CdZnS₂ [P4̄m2]; HSE06@PBE; computed band gap 2.42 eV
ε-titanium hydride [I4/mmm], +0.5% (110) biaxial strain; DFT-LDA; computed band gap 0.00 eV [experiment: unstrained TiH2 (phase not stated): band gap = 0 eV (a metal, no gap)]
Pb₄Sb₂S₅Te₂ [R3̄m], -2.4% uniaxial strain parallel to [11̄00]; rev-vdW-DF2; computed band gap 0.21 eV
CuCo₂GaO₄ [C2/m], +2.4% equibiaxial strain in (100), other strain components zero; DFT-LDA; computed band gap 0.00 eV
zinc-blende indium phosphide [F4̄3m], +0.5% (001) biaxial strain; HSE; computed band gap 0.98 eV [experiment: unstrained InP (cubic (-43m), F-43m): band gap = 1.35 eV]
NbZr2SiO8 [I-4]; GGA-PBE; computed band gap 0.00 eV
ErZn [Pm3̄m], in the unit cell of LaZn; revPBE; computed band gap 0.00 eV
rock-salt tin telluride, external pressure of 1.5 GPa; PBE0 (remark: doubtful: the cells may be in different spin or electronic states, so their differences needn't come from the stated change); computed band gap 0.57 eV [experiment: SnTe (NaCl type, Fm-3m) at ambient pressure: band gap = 0.18 eV (at L)]
Al₂BN₃ [P3m1], external pressure of 4 GPa; HSE06@PBE; computed band gap 5.78 eV
Ba₂BiTaO₆ [R3̄]; r²SCAN; computed band gap 2.91 eV [experiment: Ba2BiTaO6 (R-3): band gap = 3.2 eV (film, 40 nm, optical absorption)]
BiSbS₃, atomically thin sheet, in the unit cell of BiSbSe₃; HSE; computed band gap 1.10 eV
Cu₂BrI [P3m1]; PBE+D3(BJ); computed band gap 0.71 eV